PBEsol run on francium tin chloride (Fr2SnCl4) (#139) finished: elastic stiffness coefficient c13 = 9.98 GPa, elastic stiffness coefficient c33 = 35.83 GPa, elastic stiffness coefficient c44 = 4.10 GPa, νH = 0.335, longitudinal wave velocity of the polycrystalline aggregate = 2.534 km s⁻¹, transverse wave speed cT in a polycrystalline solid = 1.263 km s⁻¹
LDA run on HfTaWMo (Pmmm) finished: N(E) within ~0.2 eV of EF = 1.220 states/eV per atom, average Fermi velocity = 5.088 10⁵ m/s
PBEsol run on Cu-Mg-Al compound Cu6MgAl (#187), with the lattice vectors of Cu6ZnAl finished: N(E) within ~0.2 eV of EF = 0.317 states/eV per atom
PBEsol+SOC run on In-Zr-Ti compound InZr2Ti (#123) finished: theoretical band gap = 0.0 eV
WC run on Ga2BAs2Sb (#44) finished: theoretical band gap = 0.6 eV
rVV10 run on TlCuS (P4/nmm) finished: VRH shear modulus G = 8.92 GPa, E_Hill = 24.66 GPa, elastic stiffness coefficient c11 = 62.33 GPa, elastic stiffness coefficient c12 = 18.66 GPa, elastic stiffness coefficient c13 = 31.09 GPa, elastic stiffness coefficient c33 = 36.15 GPa
LDA run on TiO2 (P3221) finished: V/N = 19 A^3/atom [expt.: TiO2 (P42/mnm): volume = 10.41 Å³/atom (diffraction)]
PBEsol run on lithium yttrium arsenide (Li3YAs2) (#164) finished: V/N = 17 A^3/atom
PBEsol run on stannite Cu2ZnGeSe4 (#121), under uniaxial strain of -3.6% in the [100] direction finished: V/N = 21 A^3/atom [expt.: unstrained Cu2ZnGeSe4 (I-42m): volume = 21.73 Å³/atom (diffraction)]
PBEsol run on Hf2TiN (P63/mmc) finished: elastic stiffness coefficient c33 = 302.7 GPa, elastic stiffness coefficient c44 = 70.39 GPa, νH = 0.268, longitudinal wave velocity of the polycrystalline aggregate = 4.959 km s⁻¹, transverse wave speed cT in a polycrystalline solid = 2.792 km s⁻¹, elastic-constant Debye temperature TD = 368.5 K
PET-MAD-S 1.6 (machine-learned potential) run on ordered Hg0.2Zn0.8S0.2Te0.8 (#160) finished: bulk elastic modulus = 48 GPa
r²SCAN run on TaNbMo2P4 (Amm2) finished: V/N = 15 A^3/atom
LDA run on Al4SiC4 (#186), under uniaxial strain of +2.25% in the [11-20] direction finished: V/N = 11 A^3/atom [expt.: unstrained Al4SiC4 (P63mc): volume = 11.20 Å³/atom (298 K, diffraction)]
mTASK run on ZrSn2S5Se (#156) finished: effective mass of electrons = 0.61 m_e
r²SCAN run on cesium calcium cadmium sulfide (Cs2CaCd2S4) (#12), under uniaxial strain of +2.4% in the [100] direction finished: longest center-to-vertex distance in the Cd coordination polyhedron = 2.688 Å, ⟨ε⊥⟩ = -0.514 %
HSE06 run on Na2Sc2S3Te (C2), on the lattice of Na2Al2S3Te finished: theoretical lowest direct bandgap = 3.419 eV
r²SCAN run on geikielite (MgTiO3) (R-3), +3% biaxial strain in the (11-20) plane finished: energy relative to the unstrained structure = 17.38 meV per atom, mean in-plane stress (negative in compression) = 8.672 GPa
PBEsol run on Mg5S3Te2 (I-4m2) finished: hole effective mass (harmonic mean over directions) = 0.714 m_e, VRH shear modulus G = 13.58 GPa, E_Hill = 37.13 GPa, elastic stiffness coefficient c11 = 74.19 GPa, elastic stiffness coefficient c12 = 32.89 GPa
HISS run on orthorhombic KNbO3, +2.25% [001]/[100] shear strain finished: theoretical lowest direct bandgap = 5.236 eV
PBEsol run on BeCd3Te3Se (#160) finished: hole effective mass (harmonic mean over directions) = 0.324 m_e, VRH shear modulus G = 18.30 GPa, E_Hill = 48.68 GPa, maximum phonon frequency at Γ (simulation cell) = 418.6 1/cm, enthalpy of mixing ΔH_mix from the P-43m end members BeCd3Se4 and BeCd3Te4 = 11.84 meV per atom, νH = 0.330
DD-r²SCANH+SOC run on Ba3Sc3Ge2SbO14 (#150) finished: theoretical band gap = 6.7 eV
r²SCAN run on sodium silver zirconium selenide (NaAg3ZrSe4) (#215), (111) biaxial strain, ε = -1% finished: energy relative to the unstrained structure = 0.582 meV per atom, mean in-plane stress (negative in compression) = -0.327 GPa
HSE06 run on indium chromium oxide (InCrO2) (#166), (11-20) biaxial strain, ε = +1% finished: maximum site-projected spin moment = 2.642 Bohr magnetons, energy relative to the unstrained structure = 2.996 meV per atom, mean in-plane stress (negative in compression) = 3.715 GPa
r²SCAN run on Al3NP2 (P63mc) finished: effective mass of electrons = 0.21 m_e